At the r²SCAN level, Ag3In (Fmmm, #69) shows an average volume per atom of 18.4 Å^3/atom. When Ag3In (Pm-3m) is measured, the volume is 17.79 Å³/atom (diffraction).
At the GGA-PBEsol level, IrRhAu4Zn10 (Cmmm) shows an average volume per atom of 14.4 Å^3/atom.
At the HSE03 level, AgZn2BO4(100) surface (I-42m, #121) (t_film = 7.1 Å) shows a VBM depth below vacuum of 7.21 eV.
At the EV93 level, the (11-20) surface of CdInAsS (R3m) (10.6 Å film) shows a VBM depth below vacuum of 5.02 eV.
At the BEEF-vdW level, Nb12Ga6B5C (P-31m, #162) shows an enthalpy of formation of -0.51 eV/atom.
At the HSE level, a substitutional mercury impurity at the aluminum site (next to 5 Al, 4 Co and 1 Sc) in ScCo4Al8 (Immm, #71) (1/16 substitution) shows an electronic density of states near the Fermi level (within about 0.4 eV) of 0.379 states/eV per atom.
At the r²SCAN level, the (001) surface of YbNiGa (Pnma) (11.0 Å film) shows a surface energy of 1.39 J/m2.
According to GGA-PBEsol, a neutral missing tungsten atom in FrLiWO4 (I-4, #82) (28-site supercell) (remark: doubtful: the cell's symmetry or starting geometry may have kept it from a lower structure) has a calculated width of the largest electronic gap close to EF of 2.196 eV and a calculated E_LUMO − E_HOMO of 2.196 eV.
At the DFT-LDA level, MnRhCoZn (F-43m, #216) (remark: doubtful: it includes the strain energy of another functional's geometry) shows an enthalpy of formation of -0.06 eV/atom.
At the PET-OMAD-S (machine-learned potential) level, a substitutional indium impurity at the germanium site (site 1 of 3) in Pt2Ni12Ge7 (P-6, #174) (1/14 substitution) shows a substitutional energy of 1.41 eV.
At the r²SCAN level, Ga4As3N (Pm-3m, #221) shows an electronic density of states near the Fermi level (within about 0.4 eV) of 0.481 states/eV per atom and an energy relative to the composition-weighted average of GaN and GaAs in their Fm-3m forms of 369.1 meV atom⁻¹.
According to GAM, a film with its surfaces parallel to the (101) planes of Ti4SiBi2 (thickness: approx. 9 Å, indexing: ordered cell) has a workfunction of 3.61 eV.